At the PET-OMat-S (machine-learned potential) level, brookite TiO₂ shows an atomic volume of 11.0 Å3/atom. Experimentally, it has a volume of 10.72 Å³/atom (diffraction).
At the rigid-ion Morse (force field) level, Sr2ZrTiO6 (space group Amm2) (remark: doubtful) shows an atomic volume of 13.3 Å3/atom.
At the PBE+SOC level, In2Ag3Sn2 (space group C2/m) shows an atomic volume of 23.0 Å3/atom.
At the PBE level, Cd₃Ta (space group No. 221) (biaxial ε∥ = +1%, (001) plane) shows an atomic volume of 20.0 Å3/atom.
According to PBE, B4NPSb2 (space group R3m) has an atomic volume of 14.0 Å3/atom.
At the PBEsol+D3(BJ) level, InBAs₂ (space group No. 115) shows an atomic volume of 19.5 Å3/atom.
According to PBE, Pb5SnSe6 (space group P2/m) (-0.8% biaxial strain in the (010) plane) has an atomic volume of 29.4 Å3/atom.
According to PET-MAD-S 1.6 (machine-learned potential), SnSiGe₂ (space group No. 156) has an atomic volume of 25.3 Å3/atom.
According to LAK, In₄PAs₃ (space group No. 160) (biaxial ε∥ = +1.5%, (0001) plane) has an atomic volume of 29.8 Å3/atom.
At the PBEsol level, CrNbCSi (space group R3m) (at 3 GPa) shows an atomic volume of 12.0 Å3/atom.
At the MACE-MPA-0 (machine-learned potential) level, LiMn (space group No. 221) (remark: not the ground state) shows an atomic volume of 14.8 Å3/atom.
According to LDA, BiSn (space group No. 225) has an atomic volume of 30.2 Å3/atom.
At the PBEsol level, ZrNbSr₂O₆ (space group No. 123) (at a pressure of 2 GPa) shows an atomic volume of 13.4 Å3/atom.
At the PBE level, HgZnAsBr (space group No. 156) shows an atomic volume of 28.8 Å3/atom.
According to LDA, AsSb₃SeTe₅ (space group No. 8) has an atomic volume of 29.3 Å3/atom.
According to r2SCAN, TiZr₃O₈ (space group No. 221) has an atomic volume of 10.6 Å3/atom.
According to SevenNet-l3i5 (machine-learned potential), CaCu5-type Cu₅La (space group No. 191) has an atomic volume of 15.8 Å3/atom.
At the EAM (force field) level, Ti (space group Im-3m) (at 10 GPa) shows an atomic volume of 15.9 Å3/atom. As measured, Ti (Im-3m) at ambient pressure has a volume of 17.68 Å³/atom (298 K, diffraction).
According to PBEsol, Ni2Ag3Cu2Ga (space group Pmmm) (at 9 GPa) has an atomic volume of 12.8 Å3/atom.
According to GFN1-xTB (tight binding), rhombohedral BN has an atomic volume of 9.2 Å3/atom. In the lab, BN (F-43m) shows a volume of 5.91 Å³/atom (diffraction).
According to GFN1-xTB (tight binding), wurtzite InAs (space group No. 186) (biaxial ε∥ = +1%, (0001) plane) has an atomic volume of 28.5 Å3/atom. When unstrained InAs (F-43m) is measured, the volume is 27.79 Å³/atom (diffraction).
According to PBEsol, Pt₅W₂Ta₃ (space group No. 123) has an atomic volume of 15.6 Å3/atom.
According to PBE, Al₄P₂AsSb (space group No. 111) (-2.4% [110] uniaxial strain) has an atomic volume of 23.4 Å3/atom.
According to PBEsol, triclinic NbBiO₄ has an atomic volume of 13.5 Å3/atom. Experiment gives NbBiO4 (P-1) a volume of 13.55 Å³/atom (diffraction).